Simulation summary

When ZnTiO3 (R-3) is measured, the density is 5.12 g/cm³ (298 K). Calculations on ilmenite-type ZnTiO3 (space group R-3) with r2SCAN+U yield a calculated density of 5.18 g/cm^3 and a ΔE vs. competing phases of 11 meV per atom.

Experiment gives Ta3S2 (Aem2) a volume of 18.05 Å³/atom (diffraction). Calculations on Ta3S2 (space group Aem2) with r2SCAN-L yield a mean atomic volume of 18.5 Å³ per atom.

Calculations on Hf2AuAl3 (space group R-3m) with r2SCAN yield a calculated density of 10.23 g/cm^3, a ΔE vs. competing phases of -22 meV per atom, a cohesive energy Ec of 5.10 eV atom⁻¹ and a density of states at the Fermi level of 0.44 per eV per atom.

With r2SCAN, we obtain for the LaCuSb2(112) surface (space group P4/nmm) a WF of 4.11 eV.

Calculations on the TiTaN2(110) surface (space group P4/mmm) with r2SCAN yield a WF of 2.85 eV.

Calculations on AgRhS2 (space group R3m) with G0W0 with the Wannier-Mott model (from r2SCAN) (remark: with the binding by the Wannier-Mott model) yield a lowest direct excitonic transition energy from G₀W₀ and the Bethe–Salpeter equation of 1.30 eV.

Calculations on cubic TiAl3 with r2SCAN yield a mean atomic volume of 15.4 Å³ per atom.

Calculations on Ca3EuO4 (space group P4/mmm) with r2SCAN (remark: the magnetic order is undecided) yield a maximum local magnetic moment of 6.58 Bohr magnetons, a magnetic polarization J of 0.71 T, a magnitude of the spin polarisation of the Fermi-level density of states of 93 % and an energy of the lowest non-ferromagnetic order relative to the ferromagnetic state of 1 meV per magnetic atom.

With DD-r2SCANH with spin-orbit coupling, we obtain for Ag2HgSiSeS3 (space group Cm) a calculated bandgap of 1.49 eV.

Calculations on the Mn2Si(110) surface (space group I4/mmm) with r2SCAN yield a WF of 4.26 eV.

Calculations on Sc5GeTe4 (space group I4/m) with r2SCAN+rVV10 yield a mean atomic volume of 24.4 Å³ per atom.

Calculations on BeCdGe2P4 (space group I-4) with HSE06 yield a calculated direct gap Eg^dir of 2.03 eV.

With PBEsol, we obtain for Na2CuAs (space group Cmcm) a magnetic moment of 0.00 μB/atom.

Calculations on PrPdIn5 (space group P4/mmm) with r2SCAN yield an E_f of -0.55 eV atom⁻¹.

Calculations on ScNbP (space group Pnma) with r2SCAN yield a surface energy for the energetically favored orientation and termination of 1.58 J/m².

Calculations on CrHf15O32 (space group Cm) with r2SCAN (remark: the magnetic order is undecided) yield a magnetic moment of 0.04 μB/atom.

Calculations on Li4Ni3Sn3Nb2O16 (space group Cm) with r2SCAN+U yield an E_f of -2.14 eV atom⁻¹.

With r2SCAN, we obtain for Y4Se3S (space group R-3m) an E_f of -2.07 eV atom⁻¹.

Calculations on CaSn4Te5 (space group R-3m) with r2SCAN+rVV10 yield an E_f of -0.58 eV atom⁻¹.

Calculations on a Rh_Mg center in Mg5CdS6 (space group C2/m) with the study of a defect in HSE06 (with r2SCAN's lattice and size correction) yield an EC − ED (HSE06) of 1.11 eV, a HSE06 defect acceptor level above the VBM of 2.21 eV and a HSE06-calculated depth ΔE of the deepest defect level from the closer of Ec and Ev of 1.11 eV.

With learned potential, on a structure that it relaxed and DFT didn't, we obtain for the MnPt4Cu3(114) surface (space group I4/mmm) (slab: large) an E_ads(F) from an ML potential on its own relaxed geometry without DFT relaxation of -0.03 eV, an adsorption energy of H2O predicted by a machine-learned interatomic potential on its own optimized structure, with no DFT optimization of -0.59 eV and a MLIP-predicted ΔE_F* − ΔE_H2O* on a structure relaxed with the MLIP only of 0.56 eV.

With r2SCAN, we obtain for the Hf6C5N(10-1) surface (space group C2/m) a specific surface energy of 1.80 J/m².

With r2SCAN, we obtain for the ZrTaN(110) surface (space group P4/nmm) (remark: on (110), next to Ta and Zr) a H2 dissociated-state energy with the fragments next to each other (r2SCAN meta-GGA) of -2.33 eV.

With r2SCAN+rVV10, without spin-orbit coupling, over all directions, we obtain for CsLaZnS3 (space group Cmcm) an electron band mass of 0.74 m_0.